| crystal | symmetry | measured | theory | volume per atom [Å³ per atom] |
|---|---|---|---|---|
| orthorhombic Ca2MoCu | Pmmn, No. 59 | - | r2SCAN | 27.0 |
| rhombohedral PtAs2 (platinum diarsenide) | R-3m, No. 166 | PtAs2 (Pa-3): volume 17.70 Å³/atom (diffraction) | r2SCAN+rVV10 | 20.4 |